Simulation summary

[PBE0] NdGaO3 in Pnma, biaxial ε_∥ = +3%, (001) plane: total magnetic moment per atom = 0.60 μB/atom
[LDA] ordered Co3Al0.5Ga0.5Si2 in P6/mmm (remark: doubtful): total magnetic moment per atom = 0.00 μB/atom
[r²SCAN] SrRuO3 in Imma, biaxial ε_∥ = -2%, (010) plane: total magnetic moment per atom = 0.40 μB/atom; vs experimental value: unstrained SrRuO3 (orthorhombic distorted perovskite (GdFeO3 type), Pnma): saturation moment per atom = 0.28 μB (high-field magnetization)
[GAM] TaCrFe4 in P-3m1, on the lattice of TaMoFe4: total magnetic moment per atom = 1.87 μB/atom
[r²SCAN] Fe5Pt2PdNi2 in P4/mmm, -2.4% biaxial strain in the (100) plane: total magnetic moment per atom = 1.74 μB/atom
[LDA] ordered Hf0.5Zr0.5IrCoIn in P-4m2: total magnetic moment per atom = 0.22 μB/atom
[TM] LaMnNP in P4/nmm, AFM, alternating (110) planes: total magnetic moment per atom = 0.00 μB/atom
[r²SCAN] Cr4GaTe4Se4 in F-43m, at the lattice parameters of Mo4GaTe4Se4: total magnetic moment per atom = 0.69 μB/atom
[revTPSS] FeCoAl4O8 in F-43m (remark: not the ground state): total magnetic moment per atom = 0.50 μB/atom
[LDA] Cs2MnBr4 in I4/mmm (remark: not the ground state): total magnetic moment per atom = 0.71 μB/atom
[HISS] Ni3In in Pm-3m, +5.4% shear strain between [110] and [001]: total magnetic moment per atom = 0.62 μB/atom
[HSE] Cr2FeGaN in P4/mmm, biaxial ε_∥ = -1.2%, (001) plane: total magnetic moment per atom = 1.55 μB/atom